crystal & space group & system & functional & remark & result & expt. \\
\hline
monoclinic LaYAsTe & P2₁/m & - & GGA-PBE & - & energy of formation -1.58 eV/atom & - \\
tetragonal Zn₂VO(PO₄)₂ & I4cm & - & r2SCAN+U & - & volume 12.9 Å³/atom & volume = 12.85 Å³/atom (293 K, diffraction) \\
monoclinic Co₃O₅ & C2/c & - & r2SCAN+U & - & density 6.29 g/cm³; energy above competing phases 93 meV/atom & - \\
orthorhombic KTl₂PdCl₅ & Imm2 & - & r2SCAN+rVV10 & - & net moment 0.00 μB/atom & - \\
orthorhombic Ba₃Ga₂N₄ & Pnna & - & HSE06 hybrid DFT & - & calculated band gap 2.66 eV & - \\
tetragonal LiBH₄ & P4₂/nmc & - & r2SCAN+D4 & - & density 0.81 g/cm³; energy above competing phases 27 meV/atom & LiBH4 (phase not stated): density = 0.66 g/cm³ (298 K, orthorhombic) \\
orthorhombic Cs₃TaS₄ & Pnma & - & r2SCAN meta-GGA & - & electronic permittivity by r2SCAN 3.49 & - \\
tetragonal Ca₂RuH₄ & I4/mmm & - & r2SCANh & - & calculated least direct gap 0.48 eV; density 3.41 g/cm³; energy above competing phases 59 meV/atom & - \\
rhombohedral HfIrPt₂ & R-3m & - & r2SCAN meta-GGA & - & net moment 0.00 μB/atom & - \\
NaNi2BeAs & P4/nmm & - & r2SCAN+rVV10 & - & energy of formation -0.39 eV/atom & - \\
Li3InBr6 & C2/c & - & r2SCAN+rVV10 & - & energy of formation -1.44 eV/atom & - \\
monoclinic Ni₅V₂O₈F₄ & C2/m & - & r2SCAN+rVV10 & - & volume 10.8 Å³/atom & - \\
FeV2S6 & P-31m & no spin & r2SCAN meta-GGA & - & density 3.66 g/cm³; cohesive energy 4.25 eV/atom; states at Fermi level 0.588 per eV per atom & - \\
tetragonal HgSe & P4 & - & r2SCAN meta-GGA & - & density 5.35 g/cm³; energy above competing phases 86 meV/atom; cohesive energy 1.67 eV/atom & HgSe (F-43m): cohesive energy = 1.82 eV per atom (298 K); HgSe (sphalerite, F-43m): density = 8.25 g/cm³ \\
Ca3U2Cl12 & P-3 & - & r2SCAN+rVV10 & - & bulk modulus 45 GPa & - \\
rhombohedral NaPF₆ & R3 & - & r2SCAN meta-GGA & - & electronic permittivity by r2SCAN 1.77 & - \\
Li13Cr5O18 & Fdd2 & - & r2SCAN+U+rVV10 & the magnetic order is undecided & lead of parallel spins over the best other order -1 meV per magnetic atom & - \\
monoclinic CrB₂O₄ & P2₁/c & - & r2SCAN meta-GGA & - & energy of formation -2.34 eV/atom & - \\
rhombohedral Bi₂Ge₂PoTe₄ & R3m & - & r2SCAN+D4 & - & energy of formation -0.12 eV/atom & - \\
rhombohedral CsLaSe₂ & R-3m & - & the RPA on the volume (on PBEsol's orbitals) & - & volume by the RPA 35.39 Å³ per atom & - \\
double perovskite NaBa₂ReO₆ & - & - & r2SCAN meta-GGA & - & energy of formation -2.55 eV/atom & - \\
orthorhombic Li₂BeGeO₄ & C222₁ & - & r2SCAN+rVV10 & - & density 3.48 g/cm³; energy above competing phases 16 meV/atom; cohesive energy 5.21 eV/atom & - \\
monoclinic Se₆Br₄ & C2/m & - & r2SCAN+D4 & - & volume 31.8 Å³/atom & - \\
orthorhombic Cs₃CoFeO₅ & Ama2 & - & r2SCAN+U & - & largest atomic moment 3.49 μB; magnetisation 0.00 T; lead of parallel spins over the best other order -385 meV per magnetic atom & - \\
orthorhombic PNF₂ & Cmc2₁ & - & GGA-PBE & - & calculated band gap 5.54 eV & - \\
orthorhombic BiReO₄ & Cmcm & - & r2SCAN+rVV10 & - & bulk modulus 152 GPa & - \\
SrMnO2 & Pmmn & - & r2SCAN+U & - & energy of formation -2.49 eV/atom & - \\
orthorhombic NaAlSn₂ & C222₁ & - & GGA-PBE & - & calculated band gap 0.37 eV & - \\
monoclinic Ca₂AgBi & P2₁/m & - & r2SCAN+rVV10 & - & density 5.74 g/cm³; energy above competing phases 67 meV/atom; cohesive energy 3.24 eV/atom & - \\
MnGa2 & P4/mmm & - & r2SCAN+rVV10 & - & volume 14.8 Å³/atom & - \\
orthorhombic KIrO₃ & Cmcm & - & GGA-PBE & - & energy of formation -1.07 eV/atom & - \\
tetragonal AgAlSiO₄ & I-4 & - & GGA-PBE & - & density 3.88 g/cm³; energy above competing phases 36 meV/atom; cohesive energy 5.55 eV/atom & - \\